| Compound | Symmetry | Case | Functional | Remark | Result | experiment |
|---|---|---|---|---|---|---|
| HfSnS4 | Imma | - | PBE | doubtful: it includes the strain energy of another functional's geometry | ΔHf -0.91 eV atom⁻¹ | - |
| ordered W0.5Mo0.5 | Cmmm, No. 65 | - | PET-MAD-S 1.6 (machine-learned potential) | - | volume per atom 15.9 Å3/atom | - |
| TlAlPAs (11-20) | P3m1, No. 156 | 8.2 Å thick film | PBE0@PBE | - | valence band maximum below the vacuum level 6.02 eV | - |
| ordered Na0.5Li0.5NbO3 | R3, No. 146 | point defect Nb_Li^{0}, 40-site supercell | PBE | - | average outward movement of the atoms coordinating the defect site -0.105 angstrom; largest displacement magnitude among host-lattice atoms 0.255 angstrom | - |
| NiMn (10-10) | R-3m, No. 166 | 7.7 Å thick film | RPBE | doubtful | DOS within ~0.2 eV of EF 1.869 states/eV per atom | - |
| ordered Sc0.5In0.5N | P3m1, No. 156 | - | PBEsol | - | unit-cell parameter a 3.536 angstrom; unit-cell parameter c 5.461 angstrom | - |
| Janus SnSSe | - | isolated sheet, thickness of 4 layers | HSE06 | doubtful | valence band maximum below the vacuum level 6.79 eV | - |
| BaFeF4 | Cmc2_1, No. 36 | point defect Cu_Fe, substituted fraction x = 1/4 | PBE | doubtful | b-axis length 15.01 angstrom | - |
| Sn2PbS3 (10-10) | P-3m1, No. 164 | 14.5 Å thick film | HSEsol | - | computed minimum direct energy gap 1.171 eV | - |
| CaMgSi2O6 diopside | - | - | LDA | - | unit-cell parameter a 9.656 angstrom; b-axis length 8.760 angstrom; unit-cell parameter c 5.203 angstrom; density 3.395 g/cc; avg. NN distance rNN 1.720 angstrom; ∠(a, c) of the conventional cell 105.7 degrees | a = 9.752, b = 8.926, c = 5.248 Å (powder XRD, on the paper's own axes), density 3.29 g/cm³ (diopside, typical natural mineral) |
| LiOH | P4/nmm, No. 129 | - | rev-vdW-DF2 | - | unit-cell parameter a 3.529 angstrom | a = 3.549, c = 4.334 Å (tetragonal, single crystal, single-crystal neutron diffraction) |
| KMnS2 (0 0 1) | C2/c, No. 15 | 7.3 Å thick film | PBE | - | highest spin moment of any atom 2.712 μB | - |
| ordered MoSe1.5Te0.5 | P3m1, No. 156 | - | r2SCAN | - | computed widest DOS gap near the Fermi level EF 0.679 eV; computed energy separation between the highest filled and lowest empty states 0.679 eV | MoSe1.5Te0.5 (alloy, P63/mmc): optical gap 1.42 eV (1 layer, photoluminescence peak) |
| CsRb | Pm-3m | (110) surface, 20.3 Å film | PBEsol | doubtful: it includes the strain energy of another functional's geometry | surface energy σ 0.08 J m⁻² | - |
| ordered WSe1.5S0.5 | Cm, No. 8 | - | PBE+D3(BJ) | - | ΔHf -0.66 eV atom⁻¹ | - |
| In2SbBi | P4mm, No. 99 | isolated sheet, thickness of 4 layers | rVV10 | doubtful | DOS within ~0.2 eV of EF 0.256 states/eV per atom | - |
| InGa2Al2As5 | Imm2 | - | PBE | - | unit-cell parameter a 4.115 angstrom; b-axis length 4.119 angstrom; unit-cell parameter c 29.20 angstrom | - |
| YThNi4B4C2 | Cmmm, No. 65 | - | PBEsol | - | compression modulus 206 GPa | - |
| SnHfNb2S8 | P3m1, No. 156 | point defect Nb_i^{0}, 48-atom cell, μi = μi(pure element) | LDA | doubtful: it includes the strain energy of another functional's geometry | E_form -1.70 eV | - |
| Sc3CoC4 (0 1 0) | Immm, No. 71 | 8.6 Å thick film | PBE | - | DOS within ~0.2 eV of EF 0.709 states/eV per atom | - |
| NaSi2 | P4132 | (001) surface, 6.4 Å film | PBEsol | - | avg. NN distance rNN 2.548 angstrom; film thickness (nucleus to nucleus) 5.662 angstrom; shortest interatomic distance d_min 2.266 angstrom | - |
| GeSi13 | R3m, No. 160 | - | GFN1-xTB (tight binding) | - | compression modulus 83 GPa | - |
| CO2 | P3_121, No. 152 | point defect B_C, substituted fraction x = 1/18 | r²SCAN+D3(BJ) | - | total magnetic moment per cell 1 μB; highest spin moment of any atom 0.092 μB | - |
| HfSnSe4 | C2/m, No. 12 | isolated sheet, thickness of 2 layers | PBE+D3(BJ) | - | energy of cleavage 0.40 J m⁻² | - |